Compound & Symmetry & Theory & Result & lab value \\
\hline
GaAl2N3 & Imm2 & HSE06 & calculated electronic band gap 4.51 eV & GaAl2N3 (alloy, P63mc): band gap = 4.87 eV (film, optical transmittance and reflectance) \\
Pd₂AuAl₃ intermetallic & P4/mmm & r2SCAN & c-axis resistivity scaling figure of merit (ρ_0λ) 10.62 10⁻¹⁶ Ω m² & - \\